Q: What does r2SCAN give for Sc5Nb2O12 (C2/m) (-0.5% biaxial strain in the (100) plane)?
A: The unit-cell parameter a is 11.69 Å, the unit cell dimension b is 5.593 Å, the lattice parameter c is 7.002 Å, the density ρ is 4.578 g cm⁻³, the mean nearest-neighbour distance is 2.042 Å and the shortest center-to-vertex distance in the Sc coordination polyhedron is 2.058 Å.

Task: estimate the r2SCAN result for HfZrCr4 (F-43m).
Answer: unit-cell parameter a 7.082 Å, density ρ 8.934 g cm⁻³, mean nearest-neighbour distance 2.647 Å and average distance d$_{avg}$ from Cr to the 6 nearest atoms 2.504 Å

Task: estimate the r2SCAN result for YZr2N3 (I4/mmm) (+1% biaxial strain in the (001) plane).
Answer: unit-cell parameter a 3.344 Å, lattice parameter c 13.95 Å, density ρ 6.670 g cm⁻³, mean nearest-neighbour distance 2.280 Å, shortest center-to-vertex distance in the Y coordination polyhedron 2.365 Å and first-shell Y bond distance (max.) 2.391 Å

Task: estimate the PBEsol result for MoPt$_{2}$Cu (P4/mmm).
Answer: unit-cell parameter a 2.744 Å, lattice parameter c 7.467 Å, density ρ 16.23 g cm⁻³ and mean nearest-neighbour distance 2.675 Å

Q: What does r2SCAN give for TiSiC$_{2}$ (P6$_{3}$mc) (at 10 GPa)?
A: The unit-cell parameter a is 3.184 Å, the lattice parameter c is 10.15 Å, the density ρ is 3.726 g cm⁻³, the mean nearest-neighbour distance is 1.887 Å, the shortest center-to-vertex distance in the Si coordination polyhedron is 1.846 Å and the first-shell Si bond distance (max.) is 1.908 Å.

Q: What does r2SCAN give for A15 Cr$_{3}$Pt (Pm$\bar{3}$n)?
A: The unit-cell parameter a is 4.637 Å, the density ρ is 11.70 g cm⁻³, the mean nearest-neighbour distance is 2.387 Å, the shortest center-to-vertex distance in the Cr coordination polyhedron is 2.318 Å and the first-shell Cr bond distance (max.) is 2.840 Å.
Experiment gives Cr3Pt (Pm-3n) a = 4.706 Å (A15).

Q: What does r2SCAN give for GaSb (Cmc21)?
A: The unit-cell parameter a is 4.321 Å, the unit cell dimension b is 7.483 Å, the lattice parameter c is 7.130 Å, the density ρ is 5.517 g cm⁻³, the mean nearest-neighbour distance is 2.652 Å and the average distance d$_{avg}$ from Sb to the 4 nearest atoms is 2.655 Å.
Measurements on GaSb (F-43m) find a density of 5.62 g/cm³ (298 K).

Task: estimate the HSE06 result for Cs$_{2}$RbAsF$_{6}$ (Fm$\bar{3}$m).
Answer: unit-cell parameter a 9.499 Å, density ρ 4.186 g cm⁻³ and mean nearest-neighbour distance 2.382 Å

Task: estimate the r2SCAN result for Ca$_{2}$VO$_{4}$ (Fd$\bar{3}$m).
Answer: unit-cell parameter a 9.037 Å, density ρ 3.512 g cm⁻³, mean nearest-neighbour distance 1.971 Å and average distance d$_{avg}$ from Ca to the 6 nearest atoms 2.338 Å

Task: estimate the HSE06 result for dicalcium stannate (Pbam) (-1.5% biaxial strain in the (001) plane).
Answer: unit-cell parameter a 5.651 Å, unit cell dimension b 9.595 Å, lattice parameter c 3.289 Å, density ρ 4.895 g cm⁻³, mean nearest-neighbour distance 2.135 Å and shortest center-to-vertex distance in the Ca coordination polyhedron 2.323 Å
Experimentally, Ca2SnO4 (orthorhombic Pb2PtO4-type, Pbam) has a = 5.75, b = 9.699, c = 3.266 Å (powder XRD, on the paper's own axes).

Task: estimate the r2SCAN result for TiNiGe (Pnma) (+1.5% biaxial strain in the (001) plane).
Answer: unit-cell parameter a 6.322 Å, unit cell dimension b 3.780 Å, lattice parameter c 7.014 Å, density ρ 7.101 g cm⁻³, mean nearest-neighbour distance 2.453 Å and shortest center-to-vertex distance in the Ti coordination polyhedron 2.630 Å
Experimentally, TiNiGe (Pnma) has a = 6.244, b = 3.747, c = 7.147 Å (powder, experimental cell quoted from ICSD 53862, on the paper's own axes). Experimentally, unstrained TiNiGe (NiTiSi type, Pnma) has a density of 7.11 g/cm³ (293 K, X-ray density, X-ray diffraction).

Q: What does r2SCAN give for La$_{5}$ScIn$_{2}$N$_{2}$ (I4/mmm)?
A: The unit-cell parameter a is 7.258 Å, the lattice parameter c is 9.699 Å, the density ρ is 6.481 g cm⁻³ and the mean nearest-neighbour distance is 2.657 Å.